crystal & symmetry & case & method & remark & formation energy [eV atom⁻¹] & measured \\
\hline
Ti3Cu2Al & Pmmn, No. 59 & - & AM05 & doubtful: it includes the strain energy of another functional's geometry & -0.2 & - \\
Ti2S3Se & - & 2D sheet & r²SCAN & - & -1.4 & - \\
Co3Pt2Ni2 & I4/mmm, No. 139 & - & PBEsol & doubtful: it includes the strain energy of another functional's geometry & 0.0 & - \\
Hf4TiC2N3 & R3m & - & r²SCAN & - & -1.6 & - \\
B3SbP2 & Cc, No. 9 & - & revTPSS & doubtful: it includes the strain energy of another functional's geometry & -0.1 & - \\
BiInS2Te & Imm2, No. 44 & - & PBEsol & doubtful: it includes the strain energy of another functional's geometry & -0.2 & - \\
Al3PAs2 & P6_3mc, No. 186 & - & PBEsol & - & -0.5 & - \\
NbSiCSn & R3m, No. 160 & - & PBE & doubtful: it includes the strain energy of another functional's geometry & 0.4 & - \\
Pd3Co3GeSi2 & P-6 & - & PBE & - & -0.4 & - \\
Mg3N2O8 & P2_1/c, No. 14 & - & PBE & - & -1.2 & - \\
Ca2Fe2O5 & Cc & - & PBE+U & - & -2.5 & Ca2Fe2O5 (Pnma): formation enthalpy -511.3 kcal/mol (298 K) \\
SnP & P-3m1 & - & PET-OMAD-S (machine-learned potential) & - & 0.0 & - \\
corundum-type Ga2O3 & - & - & PBE & doubtful: it includes the strain energy of another functional's geometry & -1.8 & Ga2O3 (C2/m): formation enthalpy -1080 kJ/mol (298 K) \\
PbSiCSn & Pmm2, No. 25 & - & PBEsol & - & 0.4 & - \\
Sc2InAlN4 & R-3m & - & PET-OMAD-S (machine-learned potential) & - & -1.3 & - \\
cubic PbTiO3 & Pm-3m, No. 221 & - & r²SCAN & - & -2.5 & PbTiO3 (P4mm): formation enthalpy -1194 kJ/mol (298 K, Kubaschewski's thermochemical tables) \\